Simulation summary

MACE-MPA-0 (machine-learned potential) run on Pb2ZrSnO6 (lead zirconium tin oxide) [Pmm2, No. 25] finished: lowest optical phonon at the zone centre (negative if imaginary) = -65.30 cm⁻¹
DFT (PBE) run on LiInOTe [Pmm2, No. 25], biaxial ε_∥ = -0.8%, (001) plane finished: density of states within about 0.2 eV of the Fermi level = 0.227 states/eV per atom, mean Fermi velocity = 4.840 10⁵ m/s
Tersoff (force field) run on silicon dioxide (SiO2) [Cc, No. 9], -1.5% [100] uniaxial strain finished: energy relative to the unstrained cell = 0.999 meV/atom, uniaxial stress, positive in tension = -1.328 GPa
DFT (PBE) run on Ba2ZrTiO6 (barium zirconium titanium oxide) [Pmm2, No. 25], initial structure: Pm finished: computed smallest direct gap = 2.689 eV
GFN1-xTB (tight binding) run on δ′-dititanium nitride, biaxial ε_∥ = -3%, (001) plane finished: energy relative to the unstrained cell = 16.88 meV/atom, mean in-plane stress, positive in tension = -8.070 GPa
revPBE run on TaNbV2O10 [Pm], +1% uniaxial strain along [010] finished: hole mass (harmonic mean over directions) = 2.489 m_e
DFT (r2SCAN) run on Ni2Zn2BiAs (nickel zinc bismuth arsenide) [P4mm, No. 99] finished: density of states within about 0.2 eV of the Fermi level = 0.415 states/eV per atom
GLLB-SC run on SiWO5 [Pm, No. 6], biaxial ε_∥ = +1.5%, (001) plane (remark: doubtful) finished: mean electron effective mass = 1.56 m_e
DFT (PBE) run on MgZn2O3 (magnesium zinc oxide) [Cmc21, No. 36], biaxial ε_∥ = +3%, (001) plane finished: longest distance from Mg to its first shell of neighbours = 2.014 Å, strain normal to the (001) plane = -3.204 %
GW (G₀W₀@PBE) run on Ba2SnTiO6 (barium tin titanium oxide) [P4mm, No. 99] finished: computed band gap = 4.18 eV
HSE06@PBE run on Hf2Zr2S3Se5 [P3m1, No. 156], biaxial ε_∥ = +1%, (0001) plane finished: computed band gap = 1.12 eV
DFT-LDA run on Ca2OF2 [Cmmm, No. 65] finished: mean electron effective mass = 0.60 m_e
rev-vdW-DF2 run on ordered Hg0.5Zn0.5S [P3m1, No. 156] finished: formation energy = -0.50 eV/atom
PET-OMat-S (machine-learned potential) run on InGaP2 [Cm], +1.5% uniaxial strain along [100], other dimensions held finished: energy relative to the unstrained cell = 2.039 meV/atom, uniaxial stress, positive in tension = 1.805 GPa
PET-MAD-S 1.6 (machine-learned potential) run on GaAlB2N4 [P3m1, No. 156], biaxial ε_∥ = -4.5%, (0001) plane finished: energy relative to the unstrained cell = 71.03 meV/atom, mean in-plane stress, positive in tension = -32.84 GPa
DFT (PBE) run on BaSrTi2O6 [P4mm] (remark: without LO-TO splitting) finished: highest zone-center phonon frequency = 769 cm-1
DFT (PBEsol) run on aluminium sulphide (Al2S3) [Cc, No. 9] finished: lattice constant a = 11.16 Å, lattice constant b = 6.406 Å, lattice constant c = 6.976 Å, density = 2.348 g/cm³, mean distance to the nearest neighbour = 2.226 Å, β of the conventional cell = 121.6 °; vs observed: Al2S3 (γ, ordered-vacancy wurtzite type, trigonal): density = 2.36 g/cm³
DFT (PBE) run on TaNbCN [Pmm2, No. 25], +3% axial strain along [010] at fixed cross-section finished: computed band gap = 0.00 eV
DFT (PBE) run on ordered Cd0.5Zn0.5Se [P3m1, No. 156], biaxial ε_∥ = +1%, (0001) plane finished: energy relative to the unstrained cell = 1.326 meV/atom, mean in-plane stress, positive in tension = 0.876 GPa
PET-MAD-S 1.6 (machine-learned potential) run on InBPAs [Pmm2, No. 25] finished: elastic Debye temperature = 372.0 K
DFT (PBEsol) run on AgCuAl3 [P3m1], -2.4% biaxial strain in the (0001) plane finished: density of states within about 0.4 eV of the Fermi level = 0.279 states/eV per atom, energy relative to the unstrained cell = 11.22 meV/atom, mean in-plane stress, positive in tension = -4.906 GPa
DFT (PBE) run on CsCl-type CoTi (remark: doubtful) finished: density of states within about 0.2 eV of the Fermi level = 0.956 states/eV per atom, spin polarisation near the Fermi level = 35.73 %, shear modulus (Hill average) = 66.58 GPa, Young's modulus (Hill average) = 176.0 GPa, elastic constant C11 = 252.4 GPa, elastic constant C12 = 120.5 GPa; vs observed: shear modulus = 54 GPa, Young's modulus = 143 GPa, C11 = 203 GPa (rectangular parallelepiped resonance), C12 = 129 GPa (rectangular parallelepiped resonance)
DFT (PBE) run on barium silicide (BaSi2) [P6/mmm, No. 191], at 0.5 GPa finished: lowest optical phonon at the zone centre (negative if imaginary) = -48.72 cm⁻¹
DFT (PBEsol) run on La3Sn intermetallic [Pm-3m, No. 221] finished: density of states within about 0.2 eV of the Fermi level = 1.341 states/eV per atom, mean Fermi velocity = 3.292 10⁵ m/s, shear modulus (Hill average) = 26.87 GPa, Young's modulus (Hill average) = 68.13 GPa, elastic constant C11 = 73.60 GPa, elastic constant C12 = 36.60 GPa